According to LDA, CdInSbSe in #160 has an E_form of -0.29 eV per atom.

According to rev-vdW-DF2, Sn2Sc2Se5 in #164 has an E_form of -1.10 eV per atom.

According to SOGGA, Ir7Zn in #225 has an E_form of -0.02 eV per atom.

According to PBEsol, WTi2C2Si in #194 has an E_form of -0.65 eV per atom.

At the SCAN level, LaCuGa2Al in Imm2 (remark: doubtful: it includes the strain energy of another functional's geometry) shows an E_form of -0.65 eV per atom.

At the r²SCAN level, W4Ni3 in P6/mmm shows an E_form of 0.10 eV per atom.

At the r2SCAN+SOC level, Li3Ag2HgAt6 in P31m (remark: doubtful: it includes the strain energy of another functional's geometry) shows an E_form of -0.51 eV per atom.

According to TPSS, Cs2MoF5 in #123 (remark: not the ground state; doubtful: it includes the strain energy of another functional's geometry) has an E_form of -2.56 eV per atom.

At the MS1 level, ZrIr2Ga in #139 shows an E_form of -0.78 eV per atom.

At the PET-MAD-S 1.6 (machine-learned potential) level, Mg2Cd2Se3S in #1 shows an E_form of -1.09 eV per atom.

At the MS2 level, CaSr2Sb2 in #164 (remark: doubtful: it includes the strain energy of another functional's geometry) shows an E_form of -1.01 eV per atom.

At the PET-OMAD-S (machine-learned potential) level, Ga5PAs2Sb2 in #160 shows an E_form of -0.21 eV per atom.

According to PET-OMAD-S (machine-learned potential), Ga5P4Sb in #44 has an E_form of -0.32 eV per atom.

At the PET-OMat-S (machine-learned potential) level, NaAcSeTe in R3m shows an E_form of -1.56 eV per atom.

At the PBEsol+D3(BJ) level, BeZn2STe2 in #186 shows an E_form of -0.46 eV per atom.

According to optB86b-vdW, Cs2Rb2AuBr3 in #65 (remark: doubtful: it includes the strain energy of another functional's geometry) has an E_form of -1.58 eV per atom.

According to AM05, Ca2Mg3Al in #166 has an E_form of -0.15 eV per atom.

At the OFR2 level, Ta2TiSi2C5 in P3m1 shows an E_form of -0.13 eV per atom.

At the MS-B86bl level, SrCa2Ga3 in #123 shows an E_form of -0.36 eV per atom.

At the r²SCAN level, W5GeSi4 in #123 shows an E_form of 0.27 eV per atom.

At the MACE-MPA-0 (machine-learned potential) level, Ag3Au2Sn in #5 shows an E_form of -0.05 eV per atom.

According to optB86b-vdW, HfNbTi2C4 in #10 has an E_form of -0.89 eV per atom.

According to LDA, HfPdNiGa in #216 (remark: doubtful: it includes the strain energy of another functional's geometry) has an E_form of -0.64 eV per atom.

According to HSE06, Na2WO4 (sodium tungstate) in #121 has an E_form of -2.12 eV per atom. Experimentally, Na2WO4 (Fd-3m) has a formation enthalpy of -1542 kJ/mol (298 K, Kubaschewski's thermochemical tables).